Compound	Space group	System	Theory	Remark	Result	measured
Mg2SiO4	Cmc21	Ti substituting for Si, 1 in 10	HSE06	-	computed width of the largest electronic gap close to EF 4.596 eV; computed electronic gap between occupied and empty levels 4.596 eV	undoped Mg2SiO4 (forsterite, Pnma): band gap = 8.8 eV (298 K, approximate value)
Ac₃O₄I	P4/mmm, #123	-	HSE12	-	computed width of the largest electronic gap close to EF 4.358 eV; computed electronic gap between occupied and empty levels 4.358 eV	-
Pb₃Zr₂TiO₉ (lead zirconium titanium oxide)	P3m1, #156	V_Pb× (site 1 of 3), 30-atom cell	HSE06	-	computed width of the largest electronic gap close to EF 3.851 eV; computed electronic gap between occupied and empty levels 0.000 eV; total magnetic moment per cell 2 μB; largest atomic spin magnetic moment 0.256 μB	-
KNiIrCl6	P312	neutral Cl interstitial, 27-atom cell	HSE06	-	computed width of the largest electronic gap close to EF 2.638 eV; computed electronic gap between occupied and empty levels 0.801 eV; total magnetic moment per cell 7 μB; largest atomic spin magnetic moment 1.662 μB	-
ordered In₀.₇₅Al₀.₂₅P₀.₇₅As₀.₂₅	Pmm2, #25	-	HSE06	-	computed width of the largest electronic gap close to EF 1.524 eV; computed electronic gap between occupied and empty levels 1.524 eV	-
BeZn₄S₃Te₂	R3m, #160	Ag_Zn (site 3 of 4), 25% Ag	r²SCANh	doubtful	computed width of the largest electronic gap close to EF 0.844 eV	-
ordered Cd₀.₇₅Zn₀.₂₅S	P3m1, #156	As_S (site 5 of 8), 1 in 24	HSE03	-	computed width of the largest electronic gap close to EF 0.945 eV; computed electronic gap between occupied and empty levels 0.476 eV; total magnetic moment per cell 1 μB; largest atomic spin magnetic moment 0.301 μB	-
LiNbO3-type MgTiO₃	R3c, #161	Au_Ti, 1 in 8	HSE06	-	computed width of the largest electronic gap close to EF 2.069 eV; computed electronic gap between occupied and empty levels 0.000 eV; total magnetic moment per cell 1 μB; largest atomic spin magnetic moment 0.437 μB	undoped MgTiO3 (R-3): band gap = 3.7 eV (298 K)
wurtz-stannite Cu₂MnSiSe₄	-	-	r²SCAN+rVV10	-	computed width of the largest electronic gap close to EF 0.923 eV; computed electronic gap between occupied and empty levels 0.923 eV	-
RbGaSbH	P3m1	Bi substituting for Sb, 1 in 9	mTASK	-	computed width of the largest electronic gap close to EF 1.465 eV; computed electronic gap between occupied and empty levels 1.465 eV	-
SnSb₂Te₄	R3̄m, #166	Y_Sb, 1 in 8	revPBE0	-	computed width of the largest electronic gap close to EF 1.304 eV; computed electronic gap between occupied and empty levels 1.304 eV	-
Cs3MnH5	I4/mcm	-	B3PW91	-	computed width of the largest electronic gap close to EF 3.631 eV; computed electronic gap between occupied and empty levels 3.631 eV; largest atomic spin magnetic moment 4.381 μB	-
Ba₂HoTaO₆ (barium holmium tantalum oxide)	I4/m, #87	F_O (6-fold site), 16.7% F	DD-RSH-CAM	doubtful	computed width of the largest electronic gap close to EF 5.540 eV; total magnetic moment per cell 3.741 μB; largest atomic spin magnetic moment 3.940 μB	-
CsCO₃	R3̄c, #167	V_O×, 40-atom cell	r²SCAN	-	computed width of the largest electronic gap close to EF 3.792 eV; computed electronic gap between occupied and empty levels 0.000 eV	-
P₄N₆O	Pnnm, #58	-	DD-r²SCANH	-	computed width of the largest electronic gap close to EF 7.554 eV; computed electronic gap between occupied and empty levels 7.554 eV	-
YSc₃Al₄N₈ (yttrium scandium aluminum nitride)	Cm, #8	Oᵢ×, 48-atom cell	HSE06	-	computed width of the largest electronic gap close to EF 2.418 eV; computed electronic gap between occupied and empty levels 2.418 eV	-
RbKAgP	P21/m	neutral Li interstitial, 32-atom cell	r²SCAN	-	computed width of the largest electronic gap close to EF 1.387 eV; computed electronic gap between occupied and empty levels 0.000 eV	-
Ba₄PtO₆ (barium platinum oxide)	R3̄c, #167	-	DD-r²SCANH	-	computed width of the largest electronic gap close to EF 4.139 eV; computed electronic gap between occupied and empty levels 4.139 eV	-
MgCoF₅ (magnesium cobalt fluoride)	C2/c, #15	Au_Mg, 1 in 8	HSE06	not the ground state; doubtful: the run may have ended in a false, metastable or unconverged electronic or spin state	computed width of the largest electronic gap close to EF 1.679 eV; computed electronic gap between occupied and empty levels 1.679 eV; total magnetic moment per cell 27 μB; largest atomic spin magnetic moment 3.329 μB	-
InAl₂As₃ (indium aluminum arsenide)	P1, #1	Ge_In (site 2 of 2), 1 in 4	r²SCAN	-	computed width of the largest electronic gap close to EF 0.491 eV; computed electronic gap between occupied and empty levels 0.000 eV	-
YCuTe₂ (yttrium copper telluride)	P2/m, #10	-	HSE06	-	computed width of the largest electronic gap close to EF 0.873 eV; computed electronic gap between occupied and empty levels 0.873 eV	YCuTe2 (low-temperature trigonal, P-3m1): band gap = 0.6 eV (ceramic)
Ga2Al2B3P7	Cm	neutral Ga-on-Al antisite (site 1 of 2), 42-atom cell	HSE06	-	computed width of the largest electronic gap close to EF 1.310 eV; computed electronic gap between occupied and empty levels 1.310 eV	-
MgZn₅SeTe₅	P1, #1	-	r²SCAN	-	computed width of the largest electronic gap close to EF 1.715 eV; computed electronic gap between occupied and empty levels 1.715 eV	-
MgZn2WO6	R3	Cu substituting for Zn (3-fold site), 1 in 8	vdW-DF2	doubtful: the run may have ended in a false, metastable or unconverged electronic or spin state	computed width of the largest electronic gap close to EF 1.784 eV; computed electronic gap between occupied and empty levels 0.000 eV	-